First-principles data

We ran PBEsol on cubic Li₂S (remark: without LO-TO splitting) and found that its top optical phonon is 385 cm⁻¹. Measurements on it find a highest zone-centre phonon of 373 cm⁻¹ (powder, Raman spectroscopy).

When Ni₂ReSn (space group No. 225) is calculated with PBEsol (remark: without LO-TO splitting), the top optical phonon is 194 cm⁻¹.